DFT results

formula & space group & system & measured & functional & remark & result \\
\hline
rhombohedral AlNiO3 & R3c, No. 161 & - & - & DFT (PBEsol) & - & C33 385.3 GPa; C44 113.0 GPa; largest single-site spin moment (m_max) 0.732 Bohr magnetons; Poisson's ratio (Voigt–Reuss–Hill average) 0.295; longitudinal acoustic velocity (polycrystalline average) 8.743 km/s; speed of sound (shear waves, polycrystal) 4.713 km/s \\
rhombohedral CsClF6 & R-3m, No. 166 & - & - & AM05 & - & C33 24.91 GPa; C44 6.80 GPa; speed of sound (shear waves, polycrystal) 1.366 km/s; elastic-constant Debye temperature T_D 172.8 K \\
VNi7 & P-6m2 & - & - & DFT (r2SCAN) & - & C33 417.9 GPa; C44 66.16 GPa; Poisson's ratio (Voigt–Reuss–Hill average) 0.335; longitudinal acoustic velocity (polycrystalline average) 6.235 km/s; speed of sound (shear waves, polycrystal) 3.103 km/s; elastic-constant Debye temperature T_D 471.6 K \\
Co2CuAl4 & R-3m & - & - & DFT (PBEsol) & - & C33 258.1 GPa; C44 77.46 GPa; Poisson's ratio (Voigt–Reuss–Hill average) 0.256; longitudinal acoustic velocity (polycrystalline average) 7.004 km/s; speed of sound (shear waves, polycrystal) 4.012 km/s; elastic-constant Debye temperature T_D 565.6 K \\
tetragonal CoPtNi3Al3 & P4mm, No. 99 & - & - & DFT (r2SCAN) & - & C33 225.5 GPa; C44 143.7 GPa; Poisson's ratio (Voigt–Reuss–Hill average) 0.332; longitudinal acoustic velocity (polycrystalline average) 5.785 km/s; speed of sound (shear waves, polycrystal) 2.899 km/s; elastic-constant Debye temperature T_D 424.5 K \\
trigonal Ac2SiBr2 & P-3m1, No. 164 & - & - & rev-vdW-DF2 & - & C33 21.58 GPa; C44 13.70 GPa; Poisson's ratio (Voigt–Reuss–Hill average) 0.257 \\
MgCdS2 & P-4m2 & - & - & DFT (r2SCAN) & - & C33 71.71 GPa; C44 28.26 GPa; Poisson's ratio (Voigt–Reuss–Hill average) 0.357; longitudinal acoustic velocity (polycrystalline average) 4.950 km/s; speed of sound (shear waves, polycrystal) 2.333 km/s; elastic-constant Debye temperature T_D 271.0 K \\
Cu2STe & I-42d & - & - & DFT (PBEsol) & - & C33 90.78 GPa; C44 15.23 GPa; Poisson's ratio (Voigt–Reuss–Hill average) 0.447; longitudinal acoustic velocity (polycrystalline average) 3.962 km/s; speed of sound (shear waves, polycrystal) 1.224 km/s; elastic-constant Debye temperature T_D 152.4 K \\
Pd3InSn2 & P-6m2 & - & - & SOGGA11 & - & C33 168.6 GPa; C44 34.78 GPa; Poisson's ratio (Voigt–Reuss–Hill average) 0.344; longitudinal acoustic velocity (polycrystalline average) 4.114 km/s; speed of sound (shear waves, polycrystal) 2.004 km/s; elastic-constant Debye temperature T_D 243.0 K \\
tetragonal Co3Pd2Si5 & P4/mmm, No. 123 & - & - & DFT (PBEsol) & - & C33 251.2 GPa; C44 39.27 GPa; Poisson's ratio (Voigt–Reuss–Hill average) 0.415; longitudinal acoustic velocity (polycrystalline average) 5.901 km/s; speed of sound (shear waves, polycrystal) 2.251 km/s; elastic-constant Debye temperature T_D 334.5 K \\
Pb & I4/mmm & - & Pb (Fm-3m): longitudinal speed of sound 2.16 km/s (polycrystal, 295 K), transverse speed of sound 0.7 km/s (isotropic), Debye temperature 88 K (approximate value); Pb (fcc, Fm-3m): Poisson's ratio 0.45 & DFT (LDA) & - & C33 60.04 GPa; C44 20.82 GPa; Poisson's ratio (Voigt–Reuss–Hill average) 0.390; longitudinal acoustic velocity (polycrystalline average) 2.417 km/s; speed of sound (shear waves, polycrystal) 1.028 km/s; elastic-constant Debye temperature T_D 112.5 K \\
tetragonal LiBa2CuO4 & P4/mmm, No. 123 & at the lattice parameters of LiSr2CuO4 & - & DFT (PBEsol) & - & C33 240.7 GPa; C44 86.08 GPa; Poisson's ratio (Voigt–Reuss–Hill average) 0.320; longitudinal acoustic velocity (polycrystalline average) 6.194 km/s; speed of sound (shear waves, polycrystal) 3.185 km/s; elastic-constant Debye temperature T_D 452.1 K \\
tetragonal TiAl8 & I4/mmm, No. 139 & - & - & DFT (PBEsol) & - & C33 146.8 GPa; C44 26.78 GPa; Poisson's ratio (Voigt–Reuss–Hill average) 0.399; longitudinal acoustic velocity (polycrystalline average) 6.269 km/s; speed of sound (shear waves, polycrystal) 2.565 km/s; elastic-constant Debye temperature T_D 342.7 K \\
tetragonal FeMnAl2 & P4/mmm, No. 123 & - & - & DFT (r2SCAN) & doubtful: it relaxed to a cell whose proportions differ from the given one's by over 8% & C33 166.4 GPa; C44 13.44 GPa; largest single-site spin moment (m_max) 3.328 Bohr magnetons \\
rhombohedral Sc4AgNi2Hg & R-3m, No. 166 & - & - & DFT (r2SCAN) & - & C33 151.6 GPa; C44 34.09 GPa; Poisson's ratio (Voigt–Reuss–Hill average) 0.345; longitudinal acoustic velocity (polycrystalline average) 4.628 km/s; speed of sound (shear waves, polycrystal) 2.252 km/s; elastic-constant Debye temperature T_D 286.4 K \\
tetragonal Zr4PtIn3 & P4/mmm, No. 123 & - & - & hybrid DFT (HSE06) & - & C33 164.8 GPa; C44 69.40 GPa; Poisson's ratio (Voigt–Reuss–Hill average) 0.306; longitudinal acoustic velocity (polycrystalline average) 4.452 km/s; speed of sound (shear waves, polycrystal) 2.354 km/s; elastic-constant Debye temperature T_D 284.4 K \\
hexagonal BaRu3Cu2 & P6/mmm, No. 191 & - & - & DFT (r2SCAN) & - & C33 222.2 GPa; C44 59.43 GPa; Poisson's ratio (Voigt–Reuss–Hill average) 0.383; longitudinal acoustic velocity (polycrystalline average) 4.572 km/s; speed of sound (shear waves, polycrystal) 1.991 km/s; elastic-constant Debye temperature T_D 259.5 K \\
hexagonal ZrS2 & P63mc, No. 186 & at the lattice parameters of ZrSe2 & - & rVV10 & - & C33 5.51 GPa; C44 2.83 GPa; Poisson's ratio (Voigt–Reuss–Hill average) 0.149 \\
Ruddlesden-Popper Sr2HfO4 & - & - & - & DFT (PBEsol) & - & C33 249.7 GPa; C44 62.90 GPa; Poisson's ratio (Voigt–Reuss–Hill average) 0.262; longitudinal acoustic velocity (polycrystalline average) 5.968 km/s; speed of sound (shear waves, polycrystal) 3.392 km/s; elastic-constant Debye temperature T_D 455.3 K \\
trigonal NbGe2O6 & P-31m, No. 162 & - & - & DFT (r2SCAN) & doubtful: a missing or small moment may come from starting with too little spin, or none & C33 344.8 GPa; C44 156.1 GPa \\
rhombohedral Ta2W3Ti2 & R-3m, No. 166 & - & - & DFT (PBEsol) & - & C33 321.3 GPa; C44 63.12 GPa; Poisson's ratio (Voigt–Reuss–Hill average) 0.356; longitudinal acoustic velocity (polycrystalline average) 4.597 km/s; speed of sound (shear waves, polycrystal) 2.173 km/s; elastic-constant Debye temperature T_D 288.0 K \\
RbK4CuAs2 & R-3m & on the lattice of RbK4CuSb2 & - & DFT (PBEsol) & - & C33 7.64 GPa; C44 2.69 GPa; Poisson's ratio (Voigt–Reuss–Hill average) 0.274; longitudinal acoustic velocity (polycrystalline average) 2.206 km/s; speed of sound (shear waves, polycrystal) 1.230 km/s; elastic-constant Debye temperature T_D 124.3 K \\
hexagonal ScTaZn4 & P63mc, No. 186 & - & - & DFT (r2SCAN) & - & C33 216.5 GPa; C44 67.93 GPa; Poisson's ratio (Voigt–Reuss–Hill average) 0.264; longitudinal acoustic velocity (polycrystalline average) 4.959 km/s; speed of sound (shear waves, polycrystal) 2.808 km/s; elastic-constant Debye temperature T_D 373.1 K \\
hexagonal CrGa2 & P6/mmm, No. 191 & - & - & DFT (PBEsol) & - & C33 199.8 GPa; C44 23.97 GPa; largest single-site spin moment (m_max) 2.738 Bohr magnetons; magnetocrystalline anisotropy per atom (positive favours an easy axis over an easy plane) 0.043 meV/atom; magnetocrystalline anisotropy constant K (K > 0 for an easy axis) 0.480 MJ/m³; orbital moment m_orb of the most strongly magnetic element -0.009 Bohr magnetons \\